cubic BeZn3Te4 in P-43m, No. 215 | HSE06+D3 | volume: 25.9 Å³/atom
tetragonal ZrO2 | DFT (r2SCAN) | volume: 11.3 Å³/atom; vs observed: volume = 11.16 Å³/atom (diffraction)
cubic Cr3Nb3C in Fd-3m, No. 227 | DFT-PBEsol | volume: 13.3 Å³/atom
tetragonal Ga2Ta3 in P4/mbm, No. 127 | r2SCAN+rVV10 | volume: 16.3 Å³/atom
orthorhombic Sn15Fe48Ti in Fmm2, No. 42 | DFT (r2SCAN) | volume: 14.1 Å³/atom
hexagonal GaNiEr3S7 in P6_3, No. 173 | r2SCAN+rVV10 | volume: 19.6 Å³/atom
trigonal Sc2N in P-3m1, No. 164, NM calculation | r2SCAN+rVV10 | volume: 16.1 Å³/atom
RhAsSe in P213 | DFT (r2SCAN) | volume: 17.7 Å³/atom
rhombohedral SbAs in R3m, No. 160 | rev-vdW-DF2 | volume: 26.3 Å³/atom; vs observed: SbAs (R-3m): volume = 25.35 Å³/atom (diffraction)
tetragonal InCuGeSe4 in I-4, No. 82 | r2SCAN+rVV10 | volume: 25.1 Å³/atom
CuIn2PS2 in Cm | hybrid DFT (HSE06) | volume: 23.0 Å³/atom
Cu3NbTe4 in I-42m | DFT (r2SCAN) | volume: 27.0 Å³/atom